PBE+D3(BJ) predicts that WReS3Se [Cm] has a volumetric mass density of 8.520 g/cc, a mean NN distance of 2.412 angstrom, an a of 24.53 angstrom, a cell parameter along the b axis of 3.157 angstrom, a c-axis lattice parameter of 5.504 angstrom and a conventional unit-cell parameter β of 94.27 deg.
rSCAN predicts that BaAlGa [P-6m2] (remark: doubtful: it includes the strain energy of another functional's geometry) has an E_form of -0.4 eV per atom.
PET-MAD-S 1.6 (machine-learned potential) predicts that ScVSi2 [Pmn21] (under biaxial strain of -2% in the (001) plane) has an average volume per atom of 15 Å3/atom.
PET-OMat-S (machine-learned potential) gives Mn3Fe5 [Im-3m] an incompressibility of 210 GPa.
DFT-PBEsol predicts that SrNiO2 [Cmcm] (treated as non-magnetic) has an a of 3.665 angstrom, a cell parameter along the b axis of 16.09 angstrom, a c-axis lattice parameter of 3.706 angstrom, a volumetric mass density of 5.419 g/cc and a mean NN distance of 2.012 angstrom. When SrNiO2 (Cmcm) is measured, a = 3.581, b = 16.362, c = 3.915 Å (diffraction, on the paper's own axes).
DFT (LDA) gives alpha-CsCl [Pm-3m] (remark: without LO-TO splitting) a maximum zone-center phonon frequency (no LO-TO splitting) of 112 1/cm. Experiment gives CsCl (Pm-3m) a highest zone-centre phonon of 101 cm⁻¹ (film, far-infrared transmission).
WC predicts that W2CoPt [Pmm2] has a density of states within about 0.2 eV of the Fermi energy of 0.575 states/eV per atom and an average vF of 4.439 10⁵ m/s.
DFT-PBEsol gives an ultrathin sheet of Nb2SeTe3 (uniaxial Δa/a0 = +1.6% at fixed transverse dimensions, with a the shortest lattice vector) a work function Φ of 5.2 eV.
DFT-PBEsol predicts that Pt2Ni2GeSi3 [Pm] has an average volume per atom of 14 Å3/atom.
HSE06@PBE predicts that In3AlP2As2 [Cm] ((001) biaxial strain, ε∥ = +2%, ε⊥ = 0) has a computed Eg^dir of 1.032 eV.
DFT (LDA) gives a sheet of Zr2VWSe8 (on the lattice of Zr2VWS8) a density of states within about 0.2 eV of the Fermi energy of 0.638 states/eV per atom and a spin polarization ratio near the Fermi energy of 18.46 %.
DFT-PBEsol predicts that NbZrO4 [P4/mmm] has an a of 3.553 angstrom, a c-axis lattice parameter of 4.971 angstrom, a volumetric mass density of 6.567 g/cc, a mean NN distance of 2.157 angstrom, a distance from oxygen to the closest atom in its first coordination shell of 2.152 angstrom and a largest O–ligand distance in the first coordination shell of 2.543 angstrom.
DFT (LDA) gives omega-phase Ti a density of states within about 0.2 eV of the Fermi energy of 1.004 states/eV per atom and an average vF of 2.339 10⁵ m/s.
PBE+D3(BJ) predicts that zinc blende SiC has an E_form of -0.3 eV per atom. As measured, SiC (F-43m) has a formation enthalpy of -65.3 kJ/mol (β, cubic, 298 K).
DFT-PBE predicts that Y2O3 [P21/m] (under biaxial strain of +1.5% in the (010) plane) has a computed Eg^dir of 2.855 eV. Experimentally, unstrained Y2O3 (Ia-3) has a band gap of 5.6 eV (approximate value).
DFT-r2SCAN predicts that Pb2HfTiO6 [Fm-3m] (+2.4% [110] uniaxial strain) has a volumetric mass density of 9.277 g/cc, a mean NN distance of 2.133 angstrom, a distance from lead to the closest atom in its first coordination shell of 2.746 angstrom, a largest Pb–ligand distance in the first coordination shell of 2.960 angstrom and an average Poisson strain of -0.667 %.
MACE-MPA-0 (machine-learned potential) predicts that Bi2FeScO6 [R3] has an average volume per atom of 14 Å3/atom.
DFT-PBEsol gives hcp Ag [P63/mmc] (started as hcp) an average volume per atom of 17 Å3/atom. In experiments on Ag (P63/mmc), the volume is 17.81 Å³/atom (diffraction).
DFT-PBEsol gives NbW2Mo2Si10 [Fmmm] (under biaxial strain of -0.8% in the (100) plane) an average volume per atom of 13 Å3/atom.
DFT-PBEsol predicts that In3PAs2 [Imm2] has a GH of 28.19 GPa, an aggregate Young's modulus Y (VRH) of 72.93 GPa, a ν (Hill average) of 0.294, a Vickers hardness (empirical model) of 4.256 GPa, a longitudinal sound velocity vl (polycrystalline) of 4.254 km s⁻¹ and a shear sound speed (polycrystalline) of 2.299 km s⁻¹.
HSE06@PBE gives Ga5AlAs6 [P3m1] a computed Eg^dir of 1.024 eV.
vdW-DF-cx gives K2NiF4-type Ca2SiO4 (under biaxial strain of +2% in the (110) plane) a ΔE vs. the undeformed cell of 10.05 meV atom⁻¹ and a ⟨σ∥⟩ (tension positive) of 7.164 GPa.
DFT-PBE predicts that an ultrathin sheet of GeS (isotropic in-plane strain of -1.2%) has an ionisation energy of 5.0 eV.
DFT-PBE predicts that WOsFeB2 [Pnnm] has an E_form of -0.3 eV per atom.
DFT-PBEsol predicts that Mg2CdZnO4 [P4/mmm] (under biaxial strain of -1.5% in the (001) plane) has an a of 4.334 angstrom, a c-axis lattice parameter of 4.463 angstrom, a volumetric mass density of 5.751 g/cc, a mean NN distance of 2.167 angstrom, a distance from magnesium to the closest atom in its first coordination shell of 2.167 angstrom and a largest Mg–ligand distance in the first coordination shell of 2.232 angstrom.
DFT-r2SCAN predicts that an ultrathin sheet of In4TeSeS2 has an a of 4.040 angstrom, a cell parameter along the b axis of 6.951 angstrom, a mean NN distance of 2.589 angstrom and a vertical height h between the lowest and highest atoms of 5.601 angstrom.
optB86b-vdW predicts that Ge3SiO8 [P2/m] (remark: doubtful: it includes the strain energy of another functional's geometry) has an E_form of -2.0 eV per atom.
DFT-r2SCAN gives Pb3Zr2TiO9 [Amm2] (under biaxial strain of -1.5% in the (100) plane) an a of 4.108 angstrom, a cell parameter along the b axis of 17.16 angstrom, a c-axis lattice parameter of 5.832 angstrom, a volumetric mass density of 8.046 g/cc, a mean NN distance of 2.062 angstrom and a distance from lead to the closest atom in its first coordination shell of 2.377 angstrom.
GFN1-xTB (tight binding) predicts that SnSi9 [I-4] has a computed band gap Eg of 0.4 eV.
DFT-HSE06 predicts that PbHgSeTe [P63mc] (under biaxial strain of +1.6% in the (0001) plane) has a computed Eg^dir of 0.901 eV.
DFT-PBEsol predicts that HfZrTaN3 [P-3m1] has a volumetric mass density of 12.21 g/cc, a mean NN distance of 2.220 angstrom, an a of 3.166 angstrom, a c-axis lattice parameter of 15.44 angstrom and an average of the 6 shortest interatomic distances from the Ta site of 2.203 angstrom.
DFT-PBEsol predicts that Zn5Se2Te3 [Cm] has a hole eff. mass (directional harmonic avg.) of 0.194 m0.